First-principles data

tetragonal MgSn2ZnO4 (P4mm) by LDA => hole effective mass mh* harmonically averaged over directions 1.260 m_e
CsCdF2I (Pmmm), +0.5% biaxial strain in the (001) plane by PBE => computed bandgap energy 2.16 eV
orthorhombic BaSrZr2O6 (Cmcm) by MS2 => computed minimum direct band gap 3.730 eV
orthorhombic Zr4CN3 (Cmmm), +1.5% biaxial strain in the (001) plane by PBE => density of electronic states g(E) within roughly 0.2 eV on either side of the Fermi level 0.290 states/eV per atom, strain energy 8.085 meV/atom, half-trace of the in-plane stress tensor (compression negative) 7.009 GPa
rhombohedral NiPt (R-3m), +1% biaxial strain in the (0001) plane by PBE => density of electronic states g(E) within roughly 0.2 eV on either side of the Fermi level 1.484 states/eV per atom, Fermi velocity averaged over the Fermi surface 3.194 10⁵ m/s, degree of spin polarisation around EF -65.57 %, largest local magnetic moment (spin contribution) 0.783 Bohr magnetons, half-trace of the in-plane stress tensor (compression negative) 3.898 GPa [measured: unstrained Ni0.5Pt0.5 (alloy, Fm-3m): ordered moment 0.28 μB (for Ni, magnetic diffuse neutron scattering)]
rhombohedral Mn3PtN (R-3m), at 16 GPa by r2SCAN => net magnetic moment μ 0.00 μ_B/atom
monoclinic Y2ScAlN4 (P2/m) by PET-OMAD-S (machine-learned potential) => bulk modulus B0 179 GPa
trigonal TaSiCSn (P3m1), at 10 GPa by PBEsol => relative volume variation -6.252 %
Na2AuCuO4 (Amm2) by PBEsol+U => computed minimum direct band gap 0.542 eV
monoclinic TaVNb2O10 (Cm), at 10 GPa by rSCAN => electron effective mass 0.77 m_e
monoclinic Cd2Bi2S4IBr (Cm), +3.6% biaxial strain in the (001) plane by optB88-vdW => computed bandgap energy 1.61 eV
monoclinic Fe3CoB4 (Pm), -2% uniaxial strain along [001] by PBE => computed bandgap energy 0.00 eV
trigonal Mo2SSe2Te (P3m1) by rev-vdW-DF2 => computed bandgap energy 0.57 eV
monoclinic Cd3HgS2Se2 (Pm) by PBE => ΔHf -0.50 eV atom⁻¹
ZnFeO2 (Pmmm), on the lattice of CdFeO2 by PBE => ⟨dNN⟩ 2.294 angstrom, mean bond length between the Zn site and its 6 nearest neighbours 2.295 angstrom
monoclinic SnSi6C3 (Cm), at 9 GPa by PBEsol => density of electronic states g(E) within roughly 0.2 eV on either side of the Fermi level 0.205 states/eV per atom
orthorhombic SnSi2Ge3 (Imm2) by GLLB-SC => computed minimum direct band gap 0.831 eV
Ge2SSe, 2D sheet, +1% uniaxial strain along a shortest lattice vector by PBEsol => frequency of the lowest Γ-point optical mode (negative values denote imaginary frequencies) 70.20 1/cm
orthorhombic HfPtSi (Pnma) by PET-MAD-S 1.6 (machine-learned potential) => bulk modulus B0 177 GPa
tetragonal CaNi2B2O6 (I-42m) by PBE+U => volume 12.1 A^3/atom
NbSe2 (niobium diselenide), 2D sheet by r2SCAN (remark: without LO-TO splitting) => top zone-centre optical mode 293 1/cm
monoclinic ScCu2InO4 (C2/m), -3% biaxial strain in the (010) plane by PBEsol => strain energy 23.68 meV/atom, half-trace of the in-plane stress tensor (compression negative) -9.402 GPa
cubic MoRu2Al (Fm-3m), at 6 GPa by PBEsol => frequency of the lowest Γ-point optical mode (negative values denote imaginary frequencies) 163.8 1/cm
Cs3Mn2VO8 (P-3m1) by PBE+U => unit-cell edge length a 5.811 angstrom, c lattice constant 8.529 angstrom
orthorhombic Ti3HfCN3 (Amm2), +2.25% biaxial strain in the (100) plane by PBE => density of electronic states g(E) within roughly 0.2 eV on either side of the Fermi level 0.380 states/eV per atom, strain energy 16.56 meV/atom, half-trace of the in-plane stress tensor (compression negative) 11.21 GPa
tetragonal Rb6BiAs (P4/mmm), at 4.5 GPa by PBEsol => computed minimum direct band gap 0.631 eV
monoclinic PdNiSi2 (P2_1/m) by revTPSS (remark: doubtful: it includes the strain energy of another functional's geometry) => ΔHf -0.55 eV atom⁻¹
β-zirconium molybdate, +1.5% biaxial strain in the (010) plane by PBE => maximum first-shell bond length around oxygen 2.469 angstrom, out-of-plane strain normal to (010) -1.827 %
Si2VMo2N5 (R3m), +0.75% uniaxial strain along [0001] by PBEsol => density of electronic states g(E) within roughly 0.2 eV on either side of the Fermi level 0.423 states/eV per atom, strain energy 0.884 meV/atom, tension-positive uniaxial stress 4.309 GPa
rhombohedral Na2Mn3AsO8 (R-3m) by PBE+U => volume 11.9 A^3/atom
hexagonal Li6PAs (P-6m2) by PBEsol => computed bandgap energy 0.59 eV
tetragonal NbWAl6 (P4/mmm) by r2SCAN (remark: doubtful: it includes the strain energy of another functional's geometry) => ΔHf -0.32 eV atom⁻¹